Calculated properties

When triclinic C₂₈H₁₂F₄N₄O₂S₂ [P1̄] (under 2 GPa pressure) is calculated with PET-OMat-S+D3(BJ) (machine-learned potential), the mean atomic volume is 10 Å3/atom. Experimentally, C28H12F4N4O2S2 (P-1) at ambient pressure has a volume of 11.58 Å³/atom (298 K, diffraction).
We ran GGA-PBEsol on LaCo2Ga [P63/mmc] (on the lattice of LaPd2Ga) (remark: doubtful) and found that its mean density of states in a window of roughly ±0.2 eV centred on E_F is 1.062 states/eV per atom.
We ran r²SCAN on trigonal potassium iridium selenide KIrSe₂ [P3̄m1] and found that its computed bandgap energy is 1.3 eV.
When orthorhombic nickel monosilicide [Pmmn] (applied [001]–[010] shear of +1.12%) is calculated with N12-SX, the computed bandgap energy is 0.0 eV. As measured, unstrained NiSi (Pnma) has a band gap of 0 eV (a metal, no gap).
We ran vdW-DF-C09 on monoclinic Pt₃SSe₅ [Cm] and found that its mean density of states in a window of roughly ±0.2 eV centred on E_F is 0.104 states/eV per atom.
We ran LDA on tetragonal yttrium manganese iron germanide YMnFeGe₂ [I4̄m2] and found that its net magnetic moment μ is 0.6 μ_B/atom.
When V2WRu3Si3 [Amm2] is calculated with LDA (remark: doubtful: the average over energy may be far from the value at the Fermi level itself, and can even change the other way), the mean density of states in a window of roughly ±0.2 eV centred on E_F is 1.000 states/eV per atom.
When C9Fe3O9Te2 [P-1] is calculated with HSE, the CBM effective mass is 4.93 m_0.
When hexagonal vanadium nickel silicide VNiSi [P6̄2m] is calculated with r²SCAN (remark: not the ground state), the mean atomic volume is 12 Å3/atom.
We ran AM05 on tetragonal TaCr₈ intermetallic [I4/mmm] and found that its mean density of states in a window of roughly ±0.2 eV centred on E_F is 0.640 states/eV per atom.
We ran WC on monoclinic PbMg₂SeTe₂ [Cm] (lattice parameters set to PbCd₂SeTe₂ values) and found that its direction-averaged hole mass m_h (harmonic mean) is 0.728 m_0.
We ran HISS on monoclinic C₅FeO₅ [C2/c] and found that its computed direct gap E_g,dir is 5.396 eV.